Simulation summary

Cu2NiPt in No. 123 / DFT-PBEsol / volume 12.1 Å³/atom
Cd3PbSe3Te in No. 25, +3% (010) biaxial strain / DFT-r2SCAN / volume 33.8 Å³/atom
LaZn3 in No. 194 / DFT-PBEsol / volume 20.3 Å³/atom
O5Ta2 in No. 59, +1.5% uniaxial deformation along [010] / GAM / volume 14.3 Å³/atom; vs expt.: unstrained O5Ta2 (Pmmm): volume 12.73 Å³/atom (diffraction)